First-principles data

formula  symmetry  system  functional  remark  result  measured
C1 Ge2 Sn3  P-4m2  -  LDA  -  DOS near EF (about ±0.4 eV) 0.159 states/eV per atom  -
Hf5 Pt3  P4/mmm  -  BEEF-vdW  -  DOS near EF (about ±0.2 eV) 0.669 states/eV per atom  -
Cd2Hg4Se3Te3  P3m1  -  r2SCAN  -  C44 12.08 GPa; ν (Hill average) 0.360; polycrystalline longitudinal sound velocity 2.986 km s⁻¹; transverse elastic wave velocity in the polycrystal 1.398 km s⁻¹; Debye temperature ΘD from the average sound velocity 147.0 K  -
Mn1 O4  P2/m  alternating spin-up and spin-down (010) planes  rev-vdW-DF2  -  V/N 10.4 Å3/atom  -
Cd1 Se3 Te2 Zn4  Cm  +1.6% biaxial strain parallel to (001), zero out-of-plane strain  HSE06  doubtful  harmonic mean of the directional hole effective masses 0.294 m0  -
Ag2 Au4 Cd3  C2/m  (010)-plane biaxial strain: -1.6%  HSE12s  -  DOS near EF (about ±0.2 eV) 0.255 states/eV per atom  -
F6 In1 Zn1  R-3  ε_[0001] = +1.2%, uniaxial  r2SCAN  -  average lateral strain -0.772 %  -
Ge2 S1 Se2 Sn1  C2  50% unlike-species pairs, C2 ordering  HSE06  doubtful: it includes the strain energy of another functional's geometry  total-energy difference E − E(ordered Imm2) -2.848 meV/atom  -
Ca3In3Sn2VO14  P321  -  r2SCAN  -  density ρ 4.946 g/cm³; mean NN distance 2.005 Å; lattice parameter along the a axis 8.465 Å; lattice constant c 5.286 Å; average nearest-neighbor distance at the 4-coordinate In site 2.090 Å  -
Mg4 S3 Te3 Zn2  P3m1  same cell size and shape as Cd4Zn2S3Te3  PBEsol  -  C13 22.67 GPa; C33 74.64 GPa; C44 14.38 GPa; ν (Hill average) 0.304; polycrystalline longitudinal sound velocity 4.276 km s⁻¹; transverse elastic wave velocity in the polycrystal 2.267 km s⁻¹  -
Br2 Cl1 Rb3  P-3m1  -  LDA  doubtful: it includes the strain energy of another functional's geometry  formation energy per atom -2.00 eV per atom  -
C2H6Br5SeTa  Cmc21  +1.6% biaxial strain parallel to (100), zero out-of-plane strain  DD-r2SCANH  -  theoretical band gap 4.11 eV  -
Au1 Ca1 Cu1 La1  F-43m  -  optB86b-vdW  -  V/N 23.8 Å3/atom  -
Pd1 Pt1 Ti6  Pm-3  -  r2SCAN  -  density ρ 7.650 g/cm³; mean NN distance 2.576 Å; lattice parameter along the a axis 5.037 Å; average nearest-neighbor distance at the 14-coordinate Ti site 2.927 Å  -
Br3 Rb1 V1  P63/mmc  ε_[1-100] = -1.5%, uniaxial  r2SCAN  -  lattice parameter along the a axis 7.380 Å; lattice constant c 6.462 Å; density ρ 4.057 g/cm³; mean NN distance 2.850 Å; smallest first-neighbour distance of vanadium 2.639 Å; longest V bond length in the first coordination shell 2.644 Å  unstrained Br3 Rb1 V1 (P63/mmc): a = 7.408, c = 6.28 Å (diffraction)
Ba1 Cd1 Mn1 O4  Fmm2  -  r2SCAN  -  net spin moment 0.00 μ_B/atom  -